Calculated properties

compound, symmetry, system, functional, remark, calculated energy gap [eV], experimental value
sodium zinc germanide (NaZn2Ge2), #139, "uniaxial ε_[001] = +2%, ε_⊥ = 0", DFT (LDA), -, 0.00, -
Cs2AgBiBr6, Fm-3m, -, HSE06@PBE, -, 2.05, band gap 2.19 eV (double perovskite)
TiSn2S3Se3, #156, "(0001) plane strained biaxially by -2.4%, remaining dimensions unchanged", rev-vdW-DF2, -, 0.00, -
sodium potassium telluride (Na2KTe3), #189, -, PBE+D3(BJ), -, 0.00, -
lutetium gallium oxide (LuGaO3), #194, sheared by +1.5% between the [0001] and [11-20] axes, HSE06@PBE, -, 4.02, -
magnesium zinc oxide (MgZn2O3), #156, -, HSE06@PBE, -, 2.94, "MgZn2O3 (alloy, P63mc): band gap 3.99 eV (film, optical transmission)"
In4N3Cl3, Cm, -, DFT-PBE, doubtful: the gap is so narrow that the bands may be crossed or inverted, 0.07, -
ordered Sc0.5Ga0.5N, #123, -, DFT-HSE06, -, 0.68, -
cobalt diiodide, -, free-standing 2D crystal, DFT-HSE06, -, 0.00, -
copper nickel titanium sulfide (Cu2NiTi3S8), #166, -, DFT (LDA), -, 0.00, -
bismuth trioxide, #167, -, r²SCAN+rVV10, -, 2.36, Bi2O3 (α): band gap 2.85 eV (indirect)
ordered Mg0.75Zn0.25O, #221, -, HSEsol, -, 4.10, -